Pb2OBr2 (space group Cmmm) / PBE / computed smallest direct gap: 1.640 eV
Ba10InAl10Bi (space group Pmm2), +0.8% biaxial strain in the (001) plane / SevenNet-l3i5 (machine-learned potential) / energy relative to the unstrained cell: 0.532 meV/atom / mean in-plane stress, positive in tension: 0.326 GPa
AuPt (space group P4/mmm), -1% biaxial strain in the (110) plane / PBEsol (remark: without LO-TO splitting) / top optical phonon: 181 cm⁻¹
VAgK2S4 (space group Fddd) / PET-OMat-S+D3(BJ) (machine-learned potential) / volume: 24.9 Å³ per atom [lab value: volume 26.18 Å³/atom (diffraction)]
GeS (space group P63/mmc) / LDA / density of states within about 0.2 eV of the Fermi level: 0.138 states/eV per atom / mean Fermi velocity: 7.222 10⁵ m/s
HfTa (space group Cmmm), on the lattice of TiTa / PBE / density of states at the Fermi level: 1.548 states/eV per atom / mean Fermi velocity: 4.564 10⁵ m/s
Fe2ZnSe4 (space group Fd-3m), spins alternating (001) planes / PBE / volume: 19.2 Å³ per atom
WN (space group P63/mmc) / PBE / volume: 10.3 Å³ per atom [lab value: WN (P-6m2): volume 10.23 Å³/atom (diffraction)]
SnBr4 (space group P21/c), +1.5% shear strain between [010] and [001] / rev-vdW-DF2 (remark: doubtful) / hole mass (harmonic mean over directions): 1.237 m_e
Zr2YNaO6 (space group Amm2), started as Cm / PBE / density: 4.544 g/cm³ / mean distance to the nearest neighbour: 2.091 Å / lattice constant a: 8.283 Å / lattice constant b: 5.741 Å / lattice constant c: 5.999 Å / shortest distance from Zr to another atom: 2.022 Å
Cd3Br4Cl2 (space group P-1), -1.2% biaxial strain in the (100) plane / rev-vdW-DF2 / mean electron mass: 0.28 electron masses
titanite (TiCaSiO5) (space group C2/c), +4.5% biaxial strain in the (100) plane / PBEsol / lattice constant a: 6.535 Å / lattice constant b: 9.093 Å / lattice constant c: 7.369 Å / density: 3.290 g/cm³ / mean distance to the nearest neighbour: 1.818 Å / shortest distance from O to its first shell of neighbours: 1.660 Å [lab value: unstrained TiCaSiO5 (sphene, C2/c): density 3.523 g/cm³ (298 K, X-ray diffraction)]
Ba3SrNb2O9 (space group P-3m1) / LDA / mean electron mass: 0.77 electron masses
Co8MoNbTa2 (space group P3m1) / PW91 / net moment: 0.37 μB per atom
S (space group Pm-3m), +1% uniaxial strain along [111] / AM05 (remark: doubtful: the k-mesh, or the interpolation on it, may be too coarse) / energy relative to the unstrained cell: -0.390 meV/atom / uniaxial stress, positive in tension: -0.230 GPa
Hf2ZrTiO8 (space group Cm), -2% biaxial strain in the (010) plane / SevenNet-0 (machine-learned potential) / volume: 13.5 Å³ per atom